rhombohedral AlGaO$_3$ (space group R3c, No. 161), neutral interstitial Li (Li$_{i}$), 40-atom cell by PBEsol -> calculated widest gap near the Fermi level 3.833 eV, calculated gap between filled and empty levels 0.000 eV; vs lab value: AlGaO3 (alloy, R-3c): band gap = 6.45 eV (film, XPS energy-loss onset)
monoclinic ordered Hf$_{0.5}$Ti$_{0.5}$O$_2$ (space group Cm, No. 8), neutral Hf vacancy (VHf) (site 2 of 2), 36-atom cell by B3LYP -> calculated widest gap near the Fermi level 2.089 eV, calculated gap between filled and empty levels 1.085 eV, net spin moment of the cell 4 μB, largest spin moment on one atom 0.715 μB; vs lab value: Hf0.5Ti0.5O2 (orthorhombic, Pbcn): optical gap = 3.42 eV (film, annealed, indirect allowed transition, XPS Hf:Ti 0.38:0.62, optical absorption)
spinel Ga$_2$ZnO$_4$ (space group Fd-3m, No. 227), neutral Zn vacancy (VZn), 28-atom cell by HSE06 -> calculated widest gap near the Fermi level 2.251 eV, calculated gap between filled and empty levels 1.372 eV, net spin moment of the cell 2 μB, largest spin moment on one atom 0.440 μB
Sc3InN4 (space group I4/mmm), neutral In-on-Sc antisite (site 1 of 2), 40-atom cell by HSE06+D3(BJ) -> calculated widest gap near the Fermi level 1.919 eV, calculated gap between filled and empty levels 1.919 eV